Lu2S3 [Fddd] by PBEsol -> D_calc 6.380 g/cm³, average distance from each atom to its closest neighbor 2.641 angstrom, lattice parameter along the a axis 7.649 angstrom, cell parameter along the b axis 10.69 angstrom, length of lattice vector c 22.72 angstrom, avg. NN distance at the Lu site (6 neighbors) 2.655 angstrom [experiment: Lu2S3 (rhombohedral, R-3c): density 6.26 g/cm³ (298 K)]
In2VTi3Hf2C2 [Fmmm] by r2SCAN -> E_form -0.56 eV per atom
chalcopyrite-type ZnGeP2, [100], [001] shear strain component = +3.38% by PBEsol -> E_strain 4.641 meV/atom, shear stress 2.234 GPa
HfSi [Cmcm] by HSE06 -> minimum optical phonon frequency ω_min at the Γ point (imaginary modes negative) 117.3 cm^-1
SnCdCu2S2Te2 [Fmm2], P = 2 GPa by SG4 -> atomic volume 24.0 Å³/atom
BaHOBr [P6_3mc], lattice parameters set to SrHOBr values by PBEsol (remark: without LO-TO splitting) -> highest-frequency Γ mode without LO–TO splitting 3613 cm^-1
In2Sc3Y2N7 [R3m], (0001) plane strained biaxially by -4.5%, remaining dimensions unchanged by r2SCAN -> calculated Eg 0.75 eV
La3Y2LuSb3P3 [Cm] by MACE-MPA-0 (machine-learned potential) -> G_Hill 39.65 GPa, Hill-averaged Young's modulus 98.95 GPa, Voigt-Reuss-Hill Poisson ratio ν_VRH 0.248, longitudinal sound velocity vl (polycrystalline) 4.437 km/s, transverse elastic wave velocity in the polycrystal 2.569 km/s, Debye temperature from elastic constants 278.6 K
rock-salt YN [Fm-3m], +1.5% biaxial strain in the (001) plane by PBEsol -> atomic volume 14.6 Å³/atom [experiment: unstrained YN (Fm-3m): volume 14.50 Å³/atom (diffraction)]
Sn3ZnO4 [Amm2], -1% biaxial strain in the (001) plane by HSE06+D3 (remark: without LO-TO splitting) -> highest-frequency Γ mode without LO–TO splitting 549 cm^-1
Ti3Ge [Pm-3n] by LDA -> calculated Eg 0.00 eV
AlZr5 [Cmmm] by PET-MAD-S 1.6 (machine-learned potential) (remark: without LO-TO splitting) -> highest-frequency Γ mode without LO–TO splitting 237 cm^-1